Simulation summary

Ta2Co3 (Fdd2)
functional: r2SCAN meta-GGA
imaginary dielectric function ε$_{2}$ (interband only) at 3 eV: 21
imaginary dielectric function ε$_{2}$ (interband only) at 5 eV: 13

Rb$_{3}$Ac$_{3}$NpS$_{8}$ (R$\bar{3}$m)
functional: r2SCAN+rVV10
Rb-site V$_{zz}$: -4.18 ×10²¹ V/m²
electric field gradient asymmetry η at the rubidium nucleus: 0.04
size of the Rb NMR quadrupolar coupling C$_{Q}$: 13.5 MHz
highest Rb NQR frequency: 6.75 MHz
Ac-site V$_{zz}$: 20.9 ×10²¹ V/m²
electric field gradient asymmetry η at the actinium nucleus: 0.33

Ca$_{2}$PbGeCl$_{8}$ (P2/m)
functional: r2SCAN+rVV10 shifted to the HSE06 gap
photon energy at which the direct absorption coefficient reaches 1 μm⁻¹: 4.47 eV
computed absorption onset relative to the band gap: 0.33 eV
photon energy at which the direct absorption coefficient reaches 10 μm⁻¹: 4.81 eV
direct absorption coefficient at 589 nm: 0.00 per μm
theoretical maximum power conversion efficiency of a 0.5 μm thick solar cell from direct absorption: 0.0 %

Sr$_{2}$PdCmO$_{6}$ (P2$_{1}$/c)
functional: r2SCAN meta-GGA
Bader volume averaged over Sr sites: 16.5 Å^3
Bader volume averaged over Pd sites: 10.9 Å^3
average QTAIM atomic volume of Cm: 14.8 Å^3
Bader volume averaged over O sites: 13.3 Å^3

RhIrPt$_{2}$ (R3m)
functional: r2SCAN meta-GGA
real part ε$_{1}$ of the complex permittivity for 633 nm light: -28
imaginary relative permittivity (2nk) at 633 nm: 29

Rb$_{2}$TcCl$_{5}$F (I4mm)
functional: r2SCAN+rVV10 shifted to the HSE06 gap
n(0): 1.81
ε$_{∞}$: 3.27
index of refraction at 589 nm: 1.86
long-wavelength Δn: 0.081
birefringence at 589 nm: 0.099
V$_{d}$: 21

La2Fe2I (P63/mmc)
functional: r2SCAN+rVV10
I-site V$_{zz}$: 9.85 ×10²¹ V/m²
electric field gradient asymmetry η at the iodine nucleus: 0.10
size of the I NMR quadrupolar coupling C$_{Q}$: 164 MHz
highest I NQR frequency: 49.1 MHz

NaNpGeO5 (C2/c)
functional: r2SCAN meta-GGA
effective mass of holes in the b direction: 8.1 m_0
m$_{h}$* (∥ a): 15 m_0

LaY$_{2}$ScTe$_{4}$ (P2/m)
functional: r2SCAN+rVV10
formation energy: -1.52 eV/atom

MnTiO$_{3}$ (manganese titanate) (C2/m)
functional: r2SCAN+U
rigidity modulus: 38.4 GPa
Young's modulus E: 104 GPa
Poisson's ratio (μ): 0.35
ρ: 4.27 g/cm3
bulk modulus of elasticity: 102 GPa
universal elastic anisotropy index: 3.3
observed: MnTiO3 (pyrophanite, R-3): density = 4.58 g/cm³ (calculated from lattice constants, X-ray cell); MnTiO3 (R3c): bulk modulus = 179 GPa (powder, 300 K, X-ray diffraction in a diamond anvil cell)

LaRhSb$_{2}$ (P4/nmm)
functional: r2SCAN+rVV10
lanthanum 5d density of states at the Fermi energy per eV per lanthanum atom: 0.64
lanthanum 4f density of states at the Fermi energy per eV per lanthanum atom: 0.11
rhodium 4d density of states at the Fermi energy per eV per rhodium atom: 0.78
antimony 5s density of states at the Fermi energy per eV per antimony atom: 0.035
antimony 5p density of states at the Fermi energy per eV per antimony atom: 0.35

C15H22O3 (P1)
functional: r2SCAN+rVV10
hole mass m$_{h}$ at 14° off the b-axis: 2.9 m_0
m$_{h}$* (14° from a): 6.1 m_0
hole eff. mass (6° from ab-plane normal): 14 m_0

La2ZnSn (P4/mmm)
functional: r2SCAN meta-GGA
average Bader charge of La: 1.20 e
average Bader charge of Zn: -0.88 e
average Bader charge of Sn: -1.52 e

Ba$_{2}$Pt$_{4}$Sn$_{3}$Bi (P$\bar{4}$m2)
functional: r2SCAN meta-GGA
volume: 24.9 Å3/atom

YVS$_{3}$ (Pnma)
functional: r2SCAN meta-GGA
bulk modulus B$_{0}$: 90 GPa

Sc$_{4}$MgAg$_{3}$ (Pmmm)
functional: r2SCAN meta-GGA
imaginary dielectric function ε$_{2}$ (interband only) at 0.5 eV: 81
imaginary dielectric function ε$_{2}$ (interband only) at 0.75 eV: 30
imaginary dielectric function ε$_{2}$ (interband only) at 1 eV: 18
imaginary dielectric function ε$_{2}$ (interband only) at 1.25 eV: 14
imaginary dielectric function ε$_{2}$ (interband only) at 1.5 eV: 12
imaginary dielectric function ε$_{2}$ (interband only) at 2 eV: 10

CuNi$_{2}$F$_{6}$ (P4$_{2}$/mnm)
functional: r2SCAN+U
formation energy: -2.15 eV/atom

ThBrCl$_{3}$ (Cmcm)
functional: r2SCAN+rVV10 shifted to the HSE06 gap
photon energy at which the direct absorption coefficient reaches 1 μm⁻¹: 4.39 eV
computed absorption onset relative to the band gap: 0.17 eV
photon energy at which the direct absorption coefficient reaches 10 μm⁻¹: 4.63 eV
direct absorption coefficient at 589 nm: 0.00 per μm
theoretical maximum power conversion efficiency of a 0.5 μm thick solar cell from direct absorption: 0.0 %

HfRu6P4 (P-6m2)
functional: r2SCAN meta-GGA
electron occupation of the 5d subshell per hafnium atom: 2.9
hafnium 5d band centre (filled states only, Fermi level at zero): -3.29 eV
electron occupation of the 4d subshell per ruthenium atom: 7.3
ruthenium 4d band centre (filled states only, Fermi level at zero): -3.07 eV
electron occupation of the 3p subshell per phosphorus atom: 3.4
phosphorus 3p band centre (filled states only, Fermi level at zero): -5.49 eV

YMo2SiC (Cmcm)
functional: r2SCAN meta-GGA
Bader volume averaged over Y sites: 14.5 Å^3
Bader volume averaged over Mo sites: 16.6 Å^3
Bader volume averaged over Si sites: 17.9 Å^3
Bader volume averaged over C sites: 14.9 Å^3

Ca2Ir4Ge3Si (P-4m2)
functional: r2SCAN meta-GGA
absorption cross section per unit volume of a small sphere in water from 400 to 700 nm: 20 μm²/μm³
absorption cross section per unit volume of a small sphere in water from 700 to 1350 nm: 5.6 μm²/μm³

Rb$_{3}$CdH$_{5}$ (I4/mcm)
functional: r2SCAN meta-GGA
formation energy: -0.25 eV/atom

LaCuGa$_{2}$Al (I$\bar{4}$m2)
functional: r2SCAN meta-GGA
electron occupation of the 4s subshell per gallium atom: 1.0
gallium 4s band centre (filled states only, Fermi level at zero): -6.89 eV
electron occupation of the 4p subshell per gallium atom: 2.4
gallium 4p band centre (filled states only, Fermi level at zero): -2.72 eV
electron occupation of the 3p subshell per aluminum atom: 2.1
aluminum 3p band centre (filled states only, Fermi level at zero): -3.55 eV

K$_{2}$MnVCl$_{6}$ (P2$_{1}$/c)
functional: r2SCAN+U
formation energy: -1.88 eV/atom

Sr$_{2}$RhC$_{2}$ (P$\bar{3}$m1)
functional: r2SCAN meta-GGA
absorption cross section per unit volume of a small sphere in water from 400 to 700 nm: 19 μm²/μm³
absorption cross section per unit volume of a small sphere in water from 700 to 1350 nm: 10 μm²/μm³

HfIr4Zn2Sn (P4/mmm)
functional: r2SCAN meta-GGA
λ at the reflectance dip: 510 nm
reflectance at the local minimum of the reflection spectrum: 47 %

Zr$_{2}$Rh$_{3}$In$_{2}$ (R$\bar{3}$m)
functional: r2SCAN meta-GGA
Drude plasma frequency: 3.47 eV
square root of the mean-square Fermi velocity: 5.56 ×10⁵ m/s
ρλ: 23.3 ×10⁻¹⁶ Ω m²
minimum plasma frequency: 3.19 eV
largest principal value of ω$_{p}$: 3.99 eV
product of resistivity and electron mean free path along the most favourable axis: 17.8 ×10⁻¹⁶ Ω m²

Pt$_{3}$Bi$_{2}$Se$_{2}$ (I2$_{1}$3)
functional: r2SCAN meta-GGA
platinum 5d density of states at the Fermi energy per eV per platinum atom: 0.14
bismuth 6s density of states at the Fermi energy per eV per bismuth atom: 0.024
bismuth 6p density of states at the Fermi energy per eV per bismuth atom: 0.37
selenium 4p density of states at the Fermi energy per eV per selenium atom: 0.094

C$_{2}$H$_{2}$BNF$_{4}$ (P2$_{1}$)
functional: r2SCAN+rVV10
formation energy: -1.41 eV/atom

C12H12N10O10S2Zn (P-1)
functional: r2SCAN + spin-orbit coupling
spin-splitting energy ΔE (VB): 0.00 meV
valence-band spin-splitting strength α$_{v}$: 0.00 eV Å
spin splitting Δ$_{CB}$: 0.00 meV
coefficient α of the linear-in-k spin splitting in the conduction band: 0.00 eV Å

Ce$_{2}$SnAt$_{2}$ (R$\bar{3}$m)
functional: HSE06 hybrid DFT
computed E$_{g}$ (direct): 0.46 eV

C19H13ClO2 (P21)
functional: r2SCAN+rVV10
Cl-site V$_{zz}$: 34.3 ×10²¹ V/m²
electric field gradient asymmetry η at the chlorine nucleus: 0.13
size of the Cl NMR quadrupolar coupling C$_{Q}$: 67.8 MHz
highest Cl NQR frequency: 34.0 MHz